LAK run on Na2InGaH4 [Amm2], under uniaxial strain of +1.6% in the [001] direction finished: calculated smallest direct gap = 1.149 eV
HSEsol+SOC run on CsLiO2Cl [Cm] finished: mean atomic volume = 23.1 Å^3/atom
DFT-HSE06 run on Y2AgAuS4 [Pm] finished: hole effective mass (harmonic mean over directions) = 0.508 m₀, maximum zone-centre phonon frequency ω_max of the modelled cell = 330.4 cm⁻¹
PET-OMat-S (machine-learned potential) run on MoNiSi2 [P4/nmm] finished: bulk elastic modulus = 184 GPa
PBEsol+SOC run on Ni6InSb [P-6m2] finished: average DOS within approximately ±0.4 eV of the Fermi level = 0.899 states/eV per atom
LAK run on LiIn2AsS2 [I-4m2] (remark: doubtful: it includes the strain energy of another functional's geometry) finished: ΔEf = -0.95 eV per atom
PBEsol+D3(BJ) run on rock-salt strontia (remark: without LO-TO splitting) finished: highest-frequency Γ mode without LO–TO splitting = 226 cm⁻¹; vs expt.: highest zone-centre phonon = 224.2 cm⁻¹ (TO mode)
DFT-r2SCAN run on Sn2PbSi [I-42d] finished: mean atomic volume = 32.3 Å^3/atom
DFT (LDA) run on RbTaO3 [Pm-3m] finished: calculated band-gap energy = 2.02 eV
HSE06+BSE run on antimony(III) phosphate [Cmcm] finished: Eb^exc of the direct-exciton ground state = 0.620 eV, spectral position of the lowest-energy bright exciton = 4.498 eV, refractive index at 589 nm including excitonic effects = 2.089
r²SCAN-L run on Zr6PdSb [Pm-3] (remark: doubtful: it includes the strain energy of another functional's geometry) finished: ΔEf = -0.36 eV per atom
DFT-HSE06 run on ordered Sn0.125Si0.875 [Pmm2], using the GeSi7 cell parameters finished: calculated band-gap energy = 0.72 eV
DFT-r2SCAN run on Ta8Ni3C [P422] finished: ρ = 15.26 g/cc, average nearest-neighbor distance = 2.490 angstrom, a = 6.033 angstrom, c-axis lattice parameter = 4.889 angstrom, average Ni-site bond length (10 nearest neighbors) = 2.564 angstrom
BLYP+D3(BJ) run on cubic CsYbCl3 (remark: without LO-TO splitting) finished: highest-frequency Γ mode without LO–TO splitting = 241 cm⁻¹
DFT-r2SCAN run on In3AlP3Sb [Pmm2], +2% isotropic strain within the (100) plane finished: mean atomic volume = 27.2 Å^3/atom
Stillinger-Weber (force field) run on zinc telluride [P3m1] finished: lowest optical phonon frequency at Γ (imaginary shown as negative) = 16.96 cm⁻¹
PET-MAD-S 1.6 (machine-learned potential) run on CaMgZn2In [I-4m2] finished: ΔEf = -0.33 eV per atom
PBEsol+DMFT run on Hf2ZrNbN4 [Pmmm] finished: largest lasting magnetic moment of any d shell in the paramagnetic regime = 0.114 Bohr magnetons, max. d-shell μ_inst = 1.608 Bohr magnetons, QP mass enhancement = 1.059
DFT-PBEsol run on Mg2PtAg [Fm-3m] finished: average DOS within approximately ±0.2 eV of the Fermi level = 0.315 states/eV per atom, avg. Fermi velocity vF = 10.42 10⁵ m/s, modulus of rigidity (Hill average) = 34.58 GPa, Hill-averaged Young's modulus = 93.13 GPa, elastic constant C11 = 117.4 GPa, elastic constant C12 = 93.14 GPa
DFT-r2SCAN run on Rb4HICl2 [Cmmm] finished: static dielectric constant κ = 5.7
DFT-PBEsol run on MnAlSn [Pnma], -0.8% biaxial strain in the (001) plane finished: strain energy = 1.042 meV/atom, average in-plane stress (σxx + σyy)/2 (tensile > 0) = -1.386 GPa
DFT-r2SCAN run on Sr2SbAs5 [Cm] finished: ρ = 5.105 g/cc, average nearest-neighbor distance = 2.651 angstrom, a = 12.16 angstrom, cell parameter along the b axis = 8.025 angstrom, c-axis lattice parameter = 4.866 angstrom, angle β between the conventional lattice vectors a and c = 113.0 deg
rVV10 run on copper monoselenide [C2/m] finished: mean atomic volume = 19.2 Å^3/atom; vs expt.: CuSe (P63/mmc): volume = 19.31 Å³/atom (diffraction)
DFT-r2SCAN run on ZnGePAs [R3m], P = 2 GPa finished: lowest optical phonon frequency at Γ (imaginary shown as negative) = 68.29 cm⁻¹
DFT-r2SCAN run on CsNaPH [P3m1] finished: calculated band-gap energy = 1.51 eV
DFT-r2SCAN run on Au2TiAl [P4/mmm] finished: net spin moment = 0.28 μB/atom
DFT-PBEsol run on Ga7P4As2Sb [R3m] finished: lowest optical phonon frequency at Γ (imaginary shown as negative) = 34.13 cm⁻¹, lattice thermal conductivity (κxx + κyy + κzz)/3 at 300 K = 18.61 W m⁻¹ K⁻¹, phonon thermal conductivity κph in the plane normal to c at 300 K = 22.35 W m⁻¹ K⁻¹, c-axis lattice thermal conductivity at 300 K = 11.12 W m⁻¹ K⁻¹, average lattice thermal conductivity of the isotopically pure crystal at 300 K = 19.12 W m⁻¹ K⁻¹
HISS run on YZrIn [I4mm] finished: calculated band-gap energy = 0.00 eV
DFT-r2SCAN run on anti-CdI2-type Ti2O [P-3m1] finished: mean atomic volume = 12.1 Å^3/atom
LDA (VWN) run on Y3InO [Pm-3m] finished: calculated band-gap energy = 0.00 eV
PET-MAD-S 1.6 (machine-learned potential) run on NaZnSH [R-3m] finished: ΔEf = -0.78 eV per atom
DFT-PBEsol run on ScRh2Cu [P4/mmm] finished: product of resistivity and electron mean free path, averaged over directions = 7.012 10⁻¹⁶ Ω m², ρ0λ within the basal plane = 6.202 10⁻¹⁶ Ω m², ρ × λ parallel to the c axis = 9.489 10⁻¹⁶ Ω m², isotropic Poisson ratio (VRH) = 0.326, speed of sound (longitudinal, polycrystalline) = 5.470 km/s, polycrystalline transverse sound velocity = 2.778 km/s